According to r2SCAN, Rb2SiP2 in Ibam has a ρ_calc of 2.900 g cm⁻³, a mean nearest-neighbor separation of 2.734 angstrom, a lattice parameter a of 7.176 angstrom, a b-axis lattice constant of 13.55 angstrom, a unit-cell edge length c of 6.147 angstrom and an average nearest-neighbor distance at the 10-coordinate Rb site of 3.588 angstrom.
At the r2SCAN level, La4Sc in R-3m (at 2 GPa) shows a lattice parameter a of 3.579 angstrom, a unit-cell edge length c of 43.23 angstrom, a ρ_calc of 6.237 g cm⁻³, a mean nearest-neighbor separation of 3.458 angstrom, a min. La–1NN distance of 3.377 angstrom and a distance from La to its farthest first-shell neighbor of 3.684 angstrom.
At the PET-MAD-S 1.6 (machine-learned potential) level, Sc3As2S in Immm (at 20 GPa) (remark: without LO-TO splitting) shows a maximum zone-center phonon frequency (no LO-TO splitting) of 370 cm^-1.
According to PBEsol, BaSrPt2Ge6 in Amm2 has an average DOS within approximately ±0.4 eV of the Fermi level of 0.325 states/eV per atom, a G_VRH of 42.67 GPa, an E_Hill of 110.3 GPa, a largest normal-mode wavenumber at the simulation cell's Brillouin-zone center of 239.2 cm^-1, a mixing energy relative to BaPtGe3 and SrPtGe3 in the I4mm structure of 1.513 meV/atom and a νH of 0.292.
At the r2SCAN level, LaRu in Pm-3m (on the lattice of YRu) shows a mean nearest-neighbor separation of 2.938 angstrom and an average nearest-neighbor distance at the 8-coordinate La site of 2.938 angstrom.
According to r2SCAN, LaRuAsO in P4/nmm has a mean atomic volume of 18.2 Å³/atom.
According to PBEsol, BAl3P2Sb2 in Cm has a mean atomic volume of 21.7 Å³/atom.
According to r2SCAN, Zn2TaN3 in Cmc21 has an ε∞ (isotropic average) of 6.354 and a long-wavelength index of refraction (isotropic average) of 2.521.
According to HSE06, gold diantimonide (AuSb2) in Pnnm has an average DOS within approximately ±0.2 eV of the Fermi level of 0.403 states/eV per atom.
According to PBEsol, hafnium zirconate (HfZrO4) in I-4m2 (at 7.5 GPa) (remark: without LO-TO splitting) has a maximum zone-center phonon frequency (no LO-TO splitting) of 676 cm^-1.
According to BLYP, Ga2AlP2As in I-4m2 has an average electron effective mass of 0.13 m_0.
According to TPSS, RbKAu2C4 in P-4m2 has a ΔEf of 0.13 eV atom⁻¹.
At the N12 level, Lu2Si2Se7 in C2/m shows a theoretical bandgap energy of 0.56 eV.
According to r2SCAN+rVV10, GaAl2BSb4 in Pmm2 has a theoretical bandgap energy of 0.26 eV.
At the PBEsol level, Cu2NiPt in P4/mmm (on the lattice of Cu2NiCo) shows a theoretical bandgap energy of 0.00 eV.
At the PBEsol level, Ba2RuGaO6 in Fm-3m (remark: not the ground state) shows a ΔEf of -2.07 eV atom⁻¹.
At the LAK level, Ga3NAs2 in I-4m2 (+1% biaxial strain in the (001) plane) shows a theoretical bandgap energy of 0.26 eV.
At the r2SCAN level, Ba2AuIn3 in Cm (at 8 GPa) shows a lattice parameter a of 11.19 angstrom, a b-axis lattice constant of 4.925 angstrom, a ρ_calc of 8.518 g cm⁻³, a mean nearest-neighbor separation of 2.955 angstrom, a min. Au–1NN distance of 2.728 angstrom and a distance from Au to its farthest first-shell neighbor of 3.706 angstrom.
According to PBEsol, zirconium orthogermanate (ZrGeO4) in I41/amd (+1% biaxial strain in the (001) plane) has a mean atomic volume of 11.9 Å³/atom. Measurements on unstrained ZrGeO4 (I41/a) find a volume of 10.41 Å³/atom (diffraction).
At the PBEsol level, V2MoO8 in Cmm2 (+2% biaxial strain in the (001) plane, other dimensions held) shows a min. optical phonon freq. at Γ (imag. as negative) of -175.6 cm^-1.
According to r2SCAN, La2PtCu in Amm2 (-2.4% biaxial strain in the (100) plane) has an average DOS within approximately ±0.2 eV of the Fermi level of 0.858 states/eV per atom, a mean magnitude of the group velocity on the Fermi surface of 4.092 10⁵ m/s, an elastic strain energy of 6.487 meV/atom and a mean in-plane stress σ∥ (positive = tensile) of -1.787 GPa.
According to optB88-vdW, Ba3BrCl5 in Amm2 has a ΔEf of -2.85 eV atom⁻¹.
At the SevenNet-0 (machine-learned potential) level, CaVB4 in P6/mmm shows a mean atomic volume of 9.8 Å³/atom.
According to LDA, Rh10ZnCd in I4/mmm (remark: doubtful: it includes the strain energy of another functional's geometry) has a mixing energy relative to Rh5Zn and Rh5Cd in the P4/mmm structure of 10.81 meV/atom.
At the HSE06 level, RbPbIrH6 in F-43m (remark: without LO-TO splitting) shows a maximum zone-center phonon frequency (no LO-TO splitting) of 2028 cm^-1.
At the HSE06 level, ScHfTi2N4 in P2/m shows an average DOS within approximately ±0.2 eV of the Fermi level of 0.303 states/eV per atom.
At the MACE-MPA-0 (machine-learned potential) level, YScSi in I4/mmm shows a G_VRH of 49.20 GPa, an E_Hill of 120.2 GPa, an elastic constant C11 of 117.5 GPa, an elastic constant C12 of 49.83 GPa, an elastic constant C13 of 42.19 GPa and an elastic constant C33 of 145.8 GPa.
At the r2SCAN level, Sc2S2Se in Immm shows an average electron effective mass of 0.49 m_0.
According to HISS, Ti3AuN in Pm-3m (remark: doubtful: the cells may be in different spin or electronic states, so their differences needn't come from the stated change) has a magnetic moment per atom of 0.40 Bohr magnetons per atom.
According to PBEsol, InGaAlN3 in P63mc (remark: doubtful) has an ε∞ (isotropic average) of 6.351 and a long-wavelength index of refraction (isotropic average) of 2.520.
According to r2SCAN, TiNiSi4 in R-3m has a min. optical phonon freq. at Γ (imag. as negative) of 155.3 cm^-1.
At the LDA level, zinc-blende BeSe in F-43m shows a ΔEf of -0.83 eV atom⁻¹.